Computed values

Calculations on the sodium lithium tungsten oxide NaLi2WO4 [No. 121] with DFT-r2SCAN yield a V/N of 11.7 A^3/atom.

As measured, unstrained BaFeO3 (cubic perovskite, Pm-3m) has a saturation moment per atom of 0.7 μB (powder, in a saturating field, magnetisation). Calculations on cubic perovskite BaFeO3 (ε_[001] = +2.4%, uniaxial) with DFT (LDA) yield a total magnetic moment per atom of 0.71 μ_B/atom.

With DFT-r2SCAN, we obtain for Ru3AgCu2 [P3m1] an electronic DOS in a window of about ±0.2 eV centered on the Fermi energy of 1.009 states/eV per atom.

Calculations on the beryllium cadmium tin oxide BeCdSnO4 [No. 82] with TM yield a V/N of 13.3 A^3/atom.

Calculations on FeCuAl [P4/nmm] (spins 90° spiral) with WC yield a maximum local spin moment of 1.621 μ_B and an energy referenced to the calculation started from parallel spins of 163.9 meV per Fe atom.

With DFT-r2SCAN, we obtain for Li2HgSnS2Te2 [No. 42] an energy at which optical absorption first reaches 10 per micrometre of 2.211 eV, a reflectance at 589 nm of 27.43 %, a refractive index n (λ = 589 nm) of 3.156, a 589 nm extinction coefficient of 0.348, a refractive index n (λ = 193 nm) of 2.024 and a 193 nm extinction coefficient of 1.879.

With DFT-HSE06, we obtain for In4NP2As [No. 5] (remark: doubtful: it includes the strain energy of another functional's geometry) an E − E(Pmm2 order, 29% unlike pairs) of -28.66 meV atom⁻¹.

Calculations on Pd8Sn3Pb intermetallic [No. 6] (uniaxial strain ∥ [100]: -3%, transverse dimensions constant) with DFT-PBEsol yield an electronic DOS in a window of about ±0.4 eV centered on the Fermi energy of 0.365 states/eV per atom, a strain-induced change in total energy of 10.13 meV atom⁻¹ and a tension-positive uniaxial stress of -6.850 GPa.

With DFT-r2SCAN, we obtain for Ta4Co intermetallic [No. 72] a ρ_calc of 15.43 g/cm^3, an avg. NN distance r_NN of 2.543 Å, an a-axis length of 5.909 Å, a b-axis lattice constant of 11.71 Å, a lattice parameter c of 4.870 Å and a mean first-shell distance at the Ta site of 2.963 Å.

Calculations on the palladium silicide Pd3Si [No. 221] (same cell size and shape as Ni3Si) with MACE-MPA-0 (machine-learned potential) yield a bulk modulus B_0 of 801 GPa.

With DFT-PBEsol, we obtain for CuGe2SeTe2 [No. 44] (remark: doubtful: it relaxed to a cell whose proportions differ from the given one's by over 8%) a calculated band-gap energy of 0.00 eV.

With HSE06@PBE, we obtain for an ultrathin sheet of Sn3S4Se2 an electron affinity of 4.98 eV.

Calculations on RhRu4Ni3 [P2/m] with DFT-PBEsol yield a Debye temperature Θ_D from the average sound velocity of 519.2 K.

Calculations on V3Mn2ReCo3Pt3 [No. 2] ((100) biaxial strain, ε_∥ = +1.5%, ε_⊥ = 0) with DFT-PBEsol (remark: doubtful) yield an avg. NN distance r_NN of 2.580 Å, a shortest Co–neighbor distance in the first coordination shell of 2.569 Å and a distance from Co to its farthest first-shell neighbor of 2.660 Å.

With DFT-PBEsol, we obtain for BaNi3 [R-3m] (+1.5% biaxial strain in the (0001) plane) a V/N of 19.1 A^3/atom.

Calculations on CuZnAs [P63mc] (-1.5% biaxial strain in the (11-20) plane) with DFT-r2SCAN yield an a-axis length of 4.115 Å, a lattice parameter c of 7.036 Å, a ρ_calc of 6.476 g/cm^3, an avg. NN distance r_NN of 2.402 Å, a shortest As–neighbor distance in the first coordination shell of 2.398 Å and a distance from As to its farthest first-shell neighbor of 2.665 Å.